{"formula": "titanium hafnium nitride (TiHfN2)", "sg": "P-6m2", "xc": "GGA-PBEsol", "remark": "doubtful: it includes the strain energy of another functional's geometry", "formation energy [eV per atom]": -1.75}
{"formula": "SiBC", "sg": "P-6m2", "xc": "PET-OMat-S (machine-learned potential)", "volume [Å³ per atom]": 10.2}
{"formula": "RbCdF3", "sg": "Pm-3m", "experiment": "density = 4.971 g/cm³ (perovskite (cubic), 298 K, X-ray), a = 4.399 Å (cubic perovskite)", "xc": "GGA-PBE", "density [g/cm³]": 4.636, "mean distance to the nearest neighbour [Å]": 2.438, "lattice constant a [Å]": 4.503, "mean distance from the Rb site to its 12 nearest neighbours [Å]": 3.184}
{"formula": "vacancy-ordered double perovskite Cs2ZrI6", "xc": "GGA-PBEsol", "formation energy [eV per atom]": -1.48}
{"formula": "Hg3PAs", "sg": "P-6m2", "xc": "GGA-PBEsol", "volume [Å³ per atom]": 25.6}
{"formula": "Pb3STe2", "sg": "I4/mmm", "xc": "B3LYP", "calculated smallest direct gap [eV]": 1.197}
{"formula": "scandium yttrium aluminum nitride (Sc2YAlN4)", "sg": "P4/mmm", "xc": "GGA-PBEsol", "remark": "doubtful: the gap is so narrow that the bands may be crossed or inverted", "calculated smallest direct gap [eV]": 0.067}
{"formula": "alpha-CsCl", "sg": "Pm-3m", "experiment": "band gap = 8.1 eV", "xc": "r²SCAN", "calculated smallest direct gap [eV]": 5.910}
{"formula": "CsCl-type KI", "experiment": "KI (Fm-3m): highest zone-centre phonon = 101 cm⁻¹ (film, far-infrared transmission)", "xc": "GGA-PBE", "remark": "without LO-TO splitting", "highest zone-center phonon [cm⁻¹]": 64}
{"formula": "RuNi3Ge3Si", "sg": "Pm", "case": "(001) biaxial strain, ε = -1.2%", "xc": "GGA-PBEsol", "volume [Å³ per atom]": 13.0}
{"formula": "Cs6PAs", "sg": "P-6m2", "xc": "MS2", "remark": "doubtful: it includes the strain energy of another functional's geometry", "formation energy [eV per atom]": -0.24}
{"formula": "Cd3Se2Te", "sg": "Cmc21", "case": "uniaxial strain ε = -3.6% along [100]", "xc": "r²SCAN", "lowest optical phonon at the zone centre (negative if imaginary) [cm⁻¹]": 30.21}